Calculated properties

compound, space group, system, method, result, expt.
NiSn, P63/mmc, -, DFT-PBEsol, volume 16.8 Å3/atom, volume 18.18 Å³/atom (diffraction)
MgZr3N, Pmmm, "-3.6% biaxial strain in the (100) plane, other dimensions held", r²SCAN+SOC, "density of states within about 0.2 eV of the Fermi energy 0.486 states/eV per atom; strain energy Es 45.99 meV per atom; average in-plane normal stress (+ tensile, − compressive) -11.70 GPa", -